Computed values

We ran EAM (force field) on Co$_{2}$PdNi (space group Cmmm) and found that its bulk elastic modulus is 167 GPa.

Experimentally, MnPd2Sb (Fm-3m) has a saturation moment per atom of 1.1 μB (powder). When Heusler MnPd2Sb (space group Fm-3m) is calculated with DFT (PBE), the net spin moment is 1.08 Bohr magnetons per atom.

When W$_{5}$Mo$_{2}$C$_{7}$ (space group Cm) (uniaxial strain ε = +1.2% along [001]) is calculated with DFT (PBE), the volume per atom is 10.6 Å³ per atom.

When NbWTa$_{2}$S$_{3}$Te$_{3}$Se$_{2}$ (space group P3m1) (-3% (0001) biaxial strain) is calculated with r2SCAN meta-GGA, the electronic density of states near the Fermi level (within about 0.4 eV) is 0.662 states/eV per atom.

When HfZrNbSe$_{6}$ (space group P3m1) (in the HfZrNbS$_{6}$ lattice) is calculated with PBE+D3(BJ), the electronic density of states near the Fermi level (within about 0.2 eV) is 0.375 states/eV per atom.

When CdZn$_{3}$S$_{2}$Se$_{2}$ (space group P3m1) (P = 2 GPa) is calculated with DFT (PBE) (remark: without LO-TO splitting), the highest phonon wavenumber at q = 0 (without LO–TO splitting) is 316 1/cm.

We ran CHGNet 0.3.0 (machine-learned potential) on Y$_{2}$Fe$_{2}$O$_{3}$S$_{3}$ (space group P$\bar{4}$m2) (remark: without LO-TO splitting) and found that its highest phonon wavenumber at q = 0 (without LO–TO splitting) is 608 1/cm.

We ran AM05 on Ba$_{2}$SnTiO$_{6}$ (space group I4/mmm) (in the Pb$_{2}$SnTiO$_{6}$ lattice) and found that its calculated band gap is 2.90 eV.

We ran rev-vdW-DF2 on WHfSe$_{4}$ (space group P3m1) and found that its D$_{calc}$ is 8.274 g cm⁻³, its ⟨d$_{NN}$⟩ is 2.613 Å, its a is 3.543 Å, its length of lattice vector c is 12.52 Å and its mean distance between the hafnium site and the 6 closest atoms is 2.640 Å.

We ran PET-MAD-S 1.6 (machine-learned potential) on TiVSi2 (space group R-3m) (remark: without LO-TO splitting) and found that its highest phonon wavenumber at q = 0 (without LO–TO splitting) is 422 1/cm.

We ran r2SCAN meta-GGA on InGaN$_{2}$ (space group I$\bar{4}$2d) and found that its volume per atom is 13.4 Å³ per atom.

We ran SCAN on K2NCl (space group P-6m2) (remark: doubtful: it includes the strain energy of another functional's geometry) and found that its E$_{f}$ is -1.03 eV/atom.

Experimentally, CrI3 (R-3) has a saturation moment per atom of 0.775 μB (BiI3 type). We ran optB86b-vdW on low-temperature CrI$_{3}$ and found that its net spin moment is 0.75 Bohr magnetons per atom.

We ran DFT (PBEsol) on NbWAl$_{10}$ (space group P312) and found that its E$_{f}$ is -0.19 eV/atom.

When BaAlSiH (space group P3m1) (-2.4% biaxial strain in the (0001) plane) is calculated with DFT (PBE), the volume per atom is 20.6 Å³ per atom.

When SnSi4C5 (space group P3m1) (-3.6% biaxial strain in the (0001) plane) is calculated with HSE06 hybrid DFT, the calculated min. direct gap is 2.822 eV.